Task: estimate the r²SCAN result for Ti2MnPtSb2 (R3m).
Answer: volume per atom 19.2 Å3/atom

Q: What does r²SCAN give for Gd4Fe9Co5 (R-3m)?
A: The volume per atom is 15.3 Å3/atom.

Task: estimate the r²SCAN result for cubic LuTl₃B (Pm3̄m).
Answer: volume per atom 24.4 Å3/atom

Q: What does r²SCAN give for cubic ZrTaRu₂ (Fm3̄m)?
A: The ΔEf is -0.53 eV/atom.

Task: estimate the r2SCAN+U result for triclinic LiFe₃O₄ (P1).
Answer: maximum atomic magnetic moment μ_max 3.95 μ_B, saturation magnetic polarisation Js 0.75 T and FM stabilisation energy against the most favourable competing order -43 meV per magnetic atom

Task: estimate the r²SCAN result for rhombohedral Fe₁₂As₅ (R32).
Answer: maximum atomic magnetic moment μ_max 2.99 μ_B, saturation magnetic polarisation Js 1.51 T and Fermi-level spin polarization magnitude 40 %

Task: estimate the r2SCAN linear response, mean field result for tetragonal Ba₃FeOsO₇ (I4mm) (transition: Néel).
Answer: mean-field T_N from linear-response exchange constants 783 K

Q: What does HSEsol give for orthorhombic ZnAlSbTe (Pmm2)?
A: The magnetization M is 0.00 μ_B/atom.

Q: What does r2SCAN+rVV10 give for rhombohedral ZnInGaS₄ (R3m)?
A: The ΔEf is -0.78 eV/atom.

Q: What does PBE against the same mixture give for trigonal NaLa₂PS₂ (P3̄m1) (compare: mixture)?
A: The energy above the competing phase assemblage with the Perdew-Burke-Ernzerhof functional is 3 meV/atom.

Task: estimate the r2SCAN+U result for monoclinic CoHfF₆ (P2₁/c).
Answer: K0 12 GPa

Task: estimate the PET-OMat, harmonic (on a structure that the potential relaxed and DFT didn't) result for Ni2Mn3F10 (C2/m).
Answer: lowest Γ-point optical phonon frequency from a machine-learned potential (negative if imaginary) 77 cm^-1, MLIP highest zone-center phonon frequency without the non-analytical correction 462 cm^-1, phonon ω_min over cell-doubling q (ML potential, < 0 if imaginary) 57 cm^-1, largest imaginary phonon frequency from a machine-learning potential (given as negative, 0 if none) 0 cm^-1, maximum phonon frequency (machine-learning potential) 492 cm^-1 and MLIP-predicted mean phonon wavenumber 251 cm^-1

Q: What does r²SCAN give for tetragonal NaAlTe₂ (I4̄2d)?
A: The volume per atom is 33.8 Å3/atom.

Task: estimate the PBE result for orthorhombic Ta₅Nb₅B₇C₃ (Amm2).
Answer: ρ 10.68 g cm⁻³, E_compound − E_competing phases 43 meV/atom, E_coh per atom 7.86 eV/atom and N(EF) 0.35 per eV per atom

Q: What does r2SCAN+U give for BaMnFe4O8 (P-62m)?
A: The maximum atomic magnetic moment μ_max is 4.29 μ_B.

Task: estimate the r2SCAN+rVV10 result for rocksalt LiF.
Answer: K0 80 GPa
Measurements on LiF (Fm-3m) find a bulk modulus of 70 GPa (300 K).

Task: estimate the r2SCAN+U result for KMnF3 (I4/mcm).
Answer: calculated bandgap 4.17 eV

Q: What does PBE give for K2PtTe2 (Immm)?
A: The volume per atom is 33.7 Å3/atom.

Q: What does r2SCAN+U give for trigonal YCr₂O₆ (P3̄1m)?
A: The volume per atom is 11.3 Å3/atom.

Task: estimate the r²SCAN result for trigonal ThPtC₆ (P3̄m1).
Answer: ρ 8.36 g cm⁻³, E_compound − E_competing phases 97 meV/atom, E_coh per atom 7.39 eV/atom and N(EF) 0.35 per eV per atom

Task: estimate the r²SCAN result for orthorhombic FePO₄ (C222).
Answer: volume per atom 25.1 Å3/atom
As measured, FePO4 (P3121) has a volume of 13.94 Å³/atom (diffraction).

Q: What does PBE give for tetragonal LiLaSb₂ (P4/nmm)?
A: The volume per atom is 26.8 Å3/atom.

Task: estimate the r²SCAN result for monoclinic KPdIrF₇ (C2/c).
Answer: volume per atom 16.5 Å3/atom

Task: estimate the r²SCAN result for SrNiPt3B (P6/mmm).
Answer: volume per atom 15.9 Å3/atom

Q: What does PBE give for orthorhombic Cr₄BeB₃ (Imm2) (no spin)?
A: The ΔEf is -0.41 eV/atom.

Task: estimate the r2SCAN+rVV10 result for monoclinic BaReO₃Cl₃ (Cm).
Answer: calculated bandgap 2.63 eV

Task: estimate the G0W0 with the Wannier-Mott model (from r2SCAN) result for orthorhombic InSnBr₃ (Cmcm) (remark: with the Wannier-Mott model standing in for that equation, estimated for the indirect exciton, with the direct one at 2.95 eV).
Answer: calculated optical bandgap at the G0W0/BSE level 2.69 eV

Q: What does r2SCAN+rVV10 give for tetragonal CsAl(CN₂)₂ (I4/mcm)?
A: The volume per atom is 17.9 Å3/atom.

Q: What does r²SCAN give for clinopyroxene CaMgGe₂O₆?
A: The ΔEf is -2.46 eV/atom.

Task: estimate the HSE06 result for ilmenite NaSbO3 (R-3).
Answer: calculated direct band gap 4.93 eV, ρ 4.90 g cm⁻³ and E_compound − E_competing phases -102 meV/atom
When it is measured, the band gap is 3.6 eV (ilmenite) and the density is 4.8 g/cm³ (powder, commercial grade, about 95% pure).

Q: What does PBE give for tetragonal ThMn₂Si₂ (I4/mmm)?
A: The ρ is 8.00 g cm⁻³, the E_compound − E_competing phases is -85 meV/atom, the E_coh per atom is 5.25 eV/atom and the N(EF) is 0.22 per eV per atom.

Q: What does r²SCAN give for tetragonal La₄Co₂Cu₅Si₈ (P4̄2m)?
A: The ρ is 6.01 g cm⁻³, the E_compound − E_competing phases is 69 meV/atom, the E_coh per atom is 4.89 eV/atom and the N(EF) is 0.36 per eV per atom.